DFT results

AlCu2Ni (space group F-43m); r2SCAN; average volume per atom: 11.7 Å³ per atom
zinc blende SiC, +2% biaxial strain parallel to (110); SevenNet-l3i5 (machine-learned potential); average volume per atom: 10.8 Å³ per atom; vs lab value: unstrained SiC (F-43m): volume = 10.35 Å³/atom (diffraction)
CuYAs2 (space group P4/nmm); PET-OMAD-S (machine-learned potential); average volume per atom: 18.1 Å³ per atom; vs lab value: volume = 18.67 Å³/atom (293 K, diffraction)
MoP (space group P-6m2), at a pressure of 16 GPa; PBE; average volume per atom: 13.6 Å³ per atom; vs lab value: MoP (P-6m2) at ambient pressure: volume = 14.35 Å³/atom (diffraction)
Al2ScN3 (space group I-4m2); r2SCAN; average volume per atom: 11.7 Å³ per atom
alpha-Zr (space group P63/mmc), at 3 GPa; PET-OMAD-S (machine-learned potential); average volume per atom: 21.7 Å³ per atom; vs lab value: Zr (P63/mmc) at ambient pressure: volume = 23.28 Å³/atom (diffraction)
SrI2 (space group Fm-3m); LDA; average volume per atom: 39.3 Å³ per atom; vs lab value: SrI2 (Pbca): volume = 41.18 Å³/atom (diffraction)
C (space group Fd-3m), +0.8% uniaxial strain along [001]; GFN1-xTB (tight binding); average volume per atom: 5.6 Å³ per atom; vs lab value: unstrained C (Fd-3m): volume = 5.67 Å³/atom (313 K, diffraction)
KO3Br (space group R3m), +3.6% biaxial strain parallel to (0001); PBEsol; average volume per atom: 17.2 Å³ per atom; vs lab value: unstrained KO3Br (R3m): volume = 16.95 Å³/atom (diffraction)
GaN, uniaxially strained by -3% along [0001]; PET-OMat-S (machine-learned potential); average volume per atom: 11.5 Å³ per atom; vs lab value: unstrained GaN (P63mc): volume = 11.52 Å³/atom (diffraction)
spinel Al2MgS4; PBE; average volume per atom: 19.5 Å³ per atom; vs lab value: Al2MgS4 (Pnma): volume = 19.10 Å³/atom (diffraction)
LaS (space group P63/mmc); r2SCAN; average volume per atom: 26.3 Å³ per atom; vs lab value: LaS (Fm-3m): volume = 25.08 Å³/atom (diffraction)
L10 CuNi; EAM (force field); average volume per atom: 11.3 Å³ per atom
Sr3NBi (space group Pm-3m); PET-MAD-S 1.6 (machine-learned potential); average volume per atom: 28.5 Å³ per atom
delafossite InAgO2; SCAN; average volume per atom: 14.7 Å³ per atom; vs lab value: volume = 14.63 Å³/atom (diffraction)
B2 RuAl (space group Pm-3m), +1.6% uniaxial strain along [110]; LDA; average volume per atom: 13.1 Å³ per atom; vs lab value: unstrained RuAl (Pm-3m): volume = 13.39 Å³/atom (diffraction)
RuCu2Al (space group Fm-3m); PBEsol; average volume per atom: 12.6 Å³ per atom
Sc2BC2 (space group I4/mmm); AM05; average volume per atom: 11.6 Å³ per atom
cubic BAs (space group F-43m), at 12 GPa; PBE; average volume per atom: 12.9 Å³ per atom; vs lab value: BAs (F-43m) at ambient pressure: volume = 13.63 Å³/atom (diffraction)
Cu3Pt (space group Pmmm); r2SCAN; average volume per atom: 12.5 Å³ per atom
MgSr3O4 (space group Pm-3m); PBEsol+D3(BJ); average volume per atom: 15.2 Å³ per atom
fcc Ca (space group Fm-3m); optB88-vdW; average volume per atom: 40.3 Å³ per atom; vs lab value: volume = 43.34 Å³/atom (diffraction)
GaAs, +4.5% biaxial strain parallel to (001); PET-MAD-S 1.6+D3(BJ) (machine-learned potential); average volume per atom: 23.5 Å³ per atom; vs lab value: unstrained GaAs (F-43m): volume = 22.59 Å³/atom (diffraction)
AuNa2 (space group I4/mcm); optB88-vdW; average volume per atom: 25.2 Å³ per atom; vs lab value: volume = 25.31 Å³/atom (diffraction)